Simulation summary

PBEsol gives SrAl2ZrO6 (P4/mmm) a volume of 10.1 Å3/atom.

B3PW91 gives zincblende zinc selenide (F-43m) a calculated band-gap energy of 2.60 eV. Experiment gives ZnSe (F-43m) a band gap of 2.67 eV (cubic, 300 K).

PBE gives Zr2TiNiSi4 (Pm) an electronic DOS in a window of about ±0.2 eV centered on the Fermi energy of 0.533 states/eV per atom.

PBE+D3(BJ) gives TiPtSe4 (C2/m) a ΔHf of -0.65 eV atom⁻¹.

LAK gives NbMoPt2 (Pm) (+2% biaxial strain in the (001) plane, other dimensions held) an electronic DOS in a window of about ±0.2 eV centered on the Fermi energy of 0.820 states/eV per atom.

GFN1-xTB (tight binding) predicts that HfSi3C4 (P3m1) (at 1.5 GPa) (remark: doubtful) has a hole eff. mass (directional harmonic avg.) of 2.405 m0.

vdW-DF-C09 gives strontium hexaboride (SrB6) (Pm-3m) (-2.4% uniaxial strain along [110]) a volume of 10.5 Å3/atom.

PBE gives Hf3Mo2N5 (Immm) (on the lattice of Hf3Ti2N5) an average nearest-neighbour interatomic distance of 2.205 angstrom and a ⟨dNN⟩ (Mo site, 6-fold coordination) of 2.240 angstrom.

PET-OMAD-S (machine-learned potential) predicts that TiSi2TaC4 (P3m1) (remark: without LO-TO splitting) has a highest-frequency Γ mode without LO–TO splitting of 771 cm^-1.

PW91 gives layered lithium nickel oxide (R-3m) (-1.5% biaxial strain in the (0001) plane) (remark: doubtful: the average over energy may be far from the value at the Fermi level itself, and can even change the other way) an electronic DOS in a window of about ±0.2 eV centered on the Fermi energy of 0.601 states/eV per atom.

HSE06 predicts that W2TiVO8 (Immm) (-1.2% biaxial strain in the (001) plane) (remark: not the ground state) has a total magnetic moment per atom of 0.25 μ_B/atom.

rev-vdW-DF2 gives AlB3As4 (Imm2) a volume of 16.1 Å3/atom.

revPBE gives In3PSb2 (Imm2) (-1.5% uniaxial strain along [100]) a volume of 33.0 Å3/atom.

rev-vdW-DF2 predicts that Ta4WN4Cl4 (P3m1) (at 2 GPa) has a volume of 16.5 Å3/atom.

PBEsol gives Mg2ZrGeN4 (Cm) a ⟨dNN⟩ (Mg site, 3-fold coordination) of 2.065 angstrom.

PBEsol predicts that GeHfO4 (P21/m) (remark: doubtful) has a hole eff. mass (directional harmonic avg.) of 3.640 m0.

PBE+D3(BJ) gives Zn2AsBr (P3m1) a unit-cell edge length a of 4.125 angstrom, a c-axis lattice parameter of 6.832 angstrom, a D_calc of 4.710 g/cm^3 and an average nearest-neighbour interatomic distance of 2.447 angstrom.

PET-OMAD-S (machine-learned potential) gives Ge5Si7 (P3m1) a volume of 21.0 Å3/atom.

vdW-DF predicts that hcp Zn (P63/mmc) (+0.75% biaxial strain in the (11-20) plane) has a wavenumber of the lowest-lying optical phonon at the Brillouin zone centre (negative if imaginary) of 98.24 cm^-1.

GFN1-xTB (tight binding) predicts that HfSi6C4Ge3 (R3m) has an electronic DOS in a window of about ±0.4 eV centered on the Fermi energy of 0.300 states/eV per atom.

PET-OMat-S (machine-learned potential) predicts that CoPdSi2 (P4mm) has a polycrystalline shear modulus in the Voigt-Reuss-Hill approximation of 64.98 GPa, an aggregate Young's modulus Y (VRH) of 173.1 GPa, a Poisson's ratio νH in the Hill approximation of 0.332, a polycrystalline longitudinal elastic wave velocity vl of 6.015 km s⁻¹, a polycrystalline shear wave velocity of 3.016 km s⁻¹ and an elastic-constant Debye temperature TD of 429.7 K.

r²SCAN gives ScAl3N4 (Cm) (+2% biaxial strain in the (100) plane, other dimensions held) an electron effective mass of 0.32 m0.

r²SCAN predicts that K6SbPTe8 (Amm2) has a D_calc of 3.783 g/cm^3, an average nearest-neighbour interatomic distance of 2.933 angstrom, a unit-cell edge length a of 12.15 angstrom, a unit-cell edge length b of 11.94 angstrom, a c-axis lattice parameter of 8.521 angstrom and an average K-site bond length (first coordination sphere) of 3.987 angstrom.

SevenNet-0 (machine-learned potential) gives LaPb2TaO6 (P4/mmm) a volume of 16.3 Å3/atom.

PBEsol gives manganese telluride (MnTe) (P63/mmc) (+1% biaxial strain in the (0001) plane) a unit-cell edge length a of 4.011 angstrom, a D_calc of 7.089 g/cm^3, an average nearest-neighbour interatomic distance of 2.778 angstrom, a shortest Mn nearest-neighbour distance of 2.778 angstrom and an out-of-plane strain ε⊥ for the (0001) orientation of -0.811 %. When unstrained MnTe (NiAs type, P63/mmc) is measured, a = 4.12, c = 6.69 Å. When unstrained MnTe (hexagonal, P63/mmc) is measured, the density is 6 g/cm³ (298 K).

LDA predicts that VNbCSi (R3m) (on the lattice of TiNbCSi) has an electronic DOS in a window of about ±0.2 eV centered on the Fermi energy of 0.933 states/eV per atom and an average vF of 3.368 10⁵ m/s.

LAK predicts that TaWMo2P4 (Pmm2) (remark: doubtful: it includes the strain energy of another functional's geometry) has a ΔHf of -0.62 eV atom⁻¹.

HSE06@PBE predicts that RbLuSeTe (Pmm2) (on the lattice of CsLuSeTe) has a calculated minimum direct band gap of 2.125 eV.

WC gives YCo4B (P6/mmm) (no spin) a volume of 11.7 Å3/atom. When YCo4B (P6/mmm) is measured, the volume is 12.54 Å³/atom (diffraction).

r²SCAN gives manganese(II) oxide (MnO) (R-3m) an electron effective mass of 0.34 m0.

PBE+rVV10L gives VHfSi2 (P21/m) an electronic DOS in a window of about ±0.2 eV centered on the Fermi energy of 0.588 states/eV per atom.

MACE-MPA-0 (machine-learned potential) gives Hf3Zr2N5 (R-3m) a volume of 11.9 Å3/atom.